Computed values

[DFT-PBEsol] CoRu (P4/mmm, tetragonal), Cu-on-Ru substitution (Cu_Ru), sublattice concentration 1/16: unit-cell parameter a = 2.550 Å, lattice parameter c = 3.588 Å, avg. dopant–NN distance (12 neighbors) = 2.559 Å, relative change in volume per atom = -0.462 %
[DFT-r2SCAN] Ti₃Ta₃Al₂C₄ (P3m1, trigonal), Ag-on-Ti substitution (Ag_Ti) (site 3 of 3), Ag doping level: 8.33%: unit-cell parameter a = 3.105 Å, lattice parameter c = 18.82 Å, avg. dopant–NN distance (3 neighbors) = 2.509 Å, relative change in volume per atom = 0.633 %
[DFT-PBEsol] Ga₄Al₃PAs₆ (R3m, rhombohedral), Ge-on-Ga substitution (Ge_Ga) (site 1 of 4), Ge doping level: 25%: unit-cell parameter a = 4.047 Å, lattice parameter c = 67.22 Å, avg. dopant–NN distance (4 neighbors) = 2.413 Å, relative change in volume per atom = 1.194 %
[DFT-PBEsol] spinel CdGa₂O₄ (Fd-3m, cubic), N-on-O substitution (N_O), N doping level: 12.5%: unit-cell parameter a = 8.659 Å, avg. dopant–NN distance (4 neighbors) = 2.031 Å, relative change in volume per atom = 0.773 %
[DFT-PBE] NiTiTa2O8 (Imm2): unit-cell parameter a = 6.681 Å, unit cell dimension b = 6.706 Å, lattice parameter c = 6.074 Å
[DFT-PBE] willemite-II Si3N4 (I-43d), O substituting for N, 6.25% O: unit-cell parameter a = 6.509 Å, avg. dopant–NN distance (3 neighbors) = 1.836 Å, relative change in volume per atom = 0.957 %
[DFT-PBE] SnGeO₄ (Cmmm, orthorhombic): unit-cell parameter a = 6.526 Å, unit cell dimension b = 6.642 Å, lattice parameter c = 3.082 Å, theoretical density = 6.347 g/cm³, average nearest-neighbor distance ⟨dNN⟩ = 1.951 Å, minimum atomic pair distance r_min = 1.911 Å
[PBE+D3(BJ)] Sb₂SeTe₂ (R3m, rhombohedral): unit-cell parameter a = 4.193 Å, lattice parameter c = 29.09 Å, theoretical density = 6.496 g/cm³, average nearest-neighbor distance ⟨dNN⟩ = 2.954 Å, mean interlayer spacing ⟨d⟩ = 9.698 Å
[DFT-PBEsol] CdAl₂S₄ (I4₁/amd, tetragonal): unit-cell parameter a = 7.253 Å, lattice parameter c = 10.25 Å
[DFT-PBE] V2CN (P4/mmm): unit-cell parameter a = 2.928 Å, lattice parameter c = 4.160 Å, theoretical density = 5.955 g/cm³, average nearest-neighbor distance ⟨dNN⟩ = 2.070 Å, minimum atomic pair distance r_min = 2.070 Å
[DFT-PBEsol] CaMg₂As₂ (P-3m1, trigonal), Si-on-As substitution (Si_As), sublattice concentration 1/12: unit-cell parameter a = 4.343 Å, lattice parameter c = 7.032 Å, avg. dopant–NN distance (7 neighbors) = 2.808 Å, relative change in volume per atom = 0.143 %
[DFT-PBEsol] Ti₂CO₂ (I-4m2, tetragonal): unit-cell parameter a = 3.267 Å, lattice parameter c = 11.74 Å, theoretical density = 3.704 g/cm³, average nearest-neighbor distance ⟨dNN⟩ = 1.875 Å, minimum atomic pair distance r_min = 1.835 Å
[DFT-PBE] KAlMo₂O₈ (P-3m1, trigonal): unit-cell parameter a = 5.609 Å, lattice parameter c = 7.330 Å, theoretical density = 3.209 g/cm³, average nearest-neighbor distance ⟨dNN⟩ = 1.879 Å, minimum atomic pair distance r_min = 1.734 Å; vs observed: a = 5.545, c = 7.07 Å, density 3.4 g/cm³ (X-ray density)
[DFT-PBE] TiTaW₂ (Cmm2, orthorhombic): unit-cell parameter a = 3.207 Å, unit cell dimension b = 4.581 Å, lattice parameter c = 9.107 Å, theoretical density = 14.81 g/cm³, average nearest-neighbor distance ⟨dNN⟩ = 2.743 Å, minimum atomic pair distance r_min = 2.715 Å
[DFT-PBEsol] EuCd₂As₂ (P-3m1, trigonal): unit-cell parameter a = 4.418 Å, lattice parameter c = 7.084 Å; vs observed: a = 4.44, c = 7.33 Å (trigonal CaAl2Si2-type, single crystal, 300 K, single-crystal x-ray diffraction)
[DFT-PBE] Mg₂BiVO₆ (Pnma, orthorhombic): unit-cell parameter a = 12.42 Å, unit cell dimension b = 5.508 Å, lattice parameter c = 7.991 Å
[DFT-PBEsol] PdNi (R-3m, rhombohedral), Co-on-Ni substitution (Co_Ni), Co doping level: 12.5%: unit-cell parameter a = 2.649 Å, lattice parameter c = 12.54 Å, avg. dopant–NN distance (12 neighbors) = 2.617 Å, relative change in volume per atom = 0.016 %
[DFT-PBEsol] As₂Te₃, two-dimensional structure: unit-cell parameter a = 3.977 Å, unit cell dimension b = 10.01 Å, separation of the outermost nuclei along the surface normal = 5.955 Å
[DFT-PBE] ScAlO3 (R3c): unit-cell parameter a = 5.110 Å, lattice parameter c = 13.36 Å, theoretical density = 3.956 g/cm³, average nearest-neighbor distance ⟨dNN⟩ = 1.929 Å, minimum atomic pair distance r_min = 1.893 Å; vs observed: ScAlO3 (perovskite, Pnma): density 4.28 g/cm³
[DFT-PBEsol] YNi₂B₂C (I4/mmm, tetragonal), Cu-on-Ni substitution (Cu_Ni), Cu doping level: 10%: unit-cell parameter a = 3.508 Å, lattice parameter c = 10.36 Å, avg. dopant–NN distance (4 neighbors) = 2.135 Å, relative change in volume per atom = 0.638 %
[DFT-PBEsol] TaAs2 (C2/m): unit-cell parameter a = 9.347 Å, unit cell dimension b = 3.374 Å, lattice parameter c = 7.752 Å, theoretical density = 10.35 g/cm³, average nearest-neighbor distance ⟨dNN⟩ = 2.596 Å, ∠(a, c) of the conventional cell = 119.7 deg; vs observed: a = 9.329, b = 3.385, c = 7.753 Å (powder XRD, on the paper's own axes), density 10.34 g/cm³ (NbAs2 type, X-ray density, X-ray diffraction)
[DFT-PBE] HfZrTi₂Si₈ (Cm, monoclinic), Mg-on-Ti substitution (Mg_Ti), sublattice concentration 1/4: unit-cell parameter a = 7.313 Å, unit cell dimension b = 7.270 Å, lattice parameter c = 7.342 Å, avg. dopant–NN distance (10 neighbors) = 2.736 Å, relative change in volume per atom = 1.666 %
[DFT-PBE] Si13C3 (Pm), Sb substituting for Si (site 11 of 13), 7.69% Sb: unit-cell parameter a = 6.702 Å, unit cell dimension b = 3.515 Å, lattice parameter c = 11.85 Å, avg. dopant–NN distance (4 neighbors) = 2.546 Å, relative change in volume per atom = 6.788 %
[DFT-PBEsol] 4H-Ag (P6₃/mmc, hexagonal): unit-cell parameter a = 2.853 Å, lattice parameter c = 9.442 Å, theoretical density = 10.77 g/cm³, average nearest-neighbor distance ⟨dNN⟩ = 2.853 Å, minimum atomic pair distance r_min = 2.853 Å; vs observed: a = 2.886, c = 10 Å (diffraction); Ag (Fm-3m): density 10.5 g/cm³ (pure)